When rhombohedral B$_{2}$AsSb in R3m is calculated with rSCAN, the V/N is 15.8 A^3/atom. Experimentally, BaFI (P4/nmm) has a volume of 28.74 Å³/atom (diffraction). We ran DFT (PBEsol) on matlockite-type BaFI in P4/nmm and found that its V/N is 27.7 A^3/atom. We ran DFT (PBE) on Sr3MgO4 in Pm-3m and found that its V/N is 16.2 A^3/atom. Experimentally, LaI (P63/mmc) has a volume of 32.46 Å³/atom (diffraction). We ran MACE-MPA-0 (machine-learned potential) on LaI in P63/mmc and found that its V/N is 33.4 A^3/atom. Experimentally, PbO2 (P42/mnm) has a volume of 13.87 Å³/atom (diffraction). We ran DFT (PBEsol) on beta-PbO$_{2}$ and found that its V/N is 14.2 A^3/atom. In experiments on SrCl2 (Fm-3m), the volume is 28.23 Å³/atom (diffraction). We ran DFT (PBEsol) on fluorite-type SrCl$_{2}$ in Fm$\bar{3}$m and found that its V/N is 27.5 A^3/atom. We ran PET-OMat-S (machine-learned potential) on NaCl-type CaSe (under biaxial strain of +2% in the (001) plane) and found that its V/N is 27.4 A^3/atom. When cubic ScZnSb in F$\bar{4}$3m is calculated with PET-OMat-S (machine-learned potential), the V/N is 22.8 A^3/atom.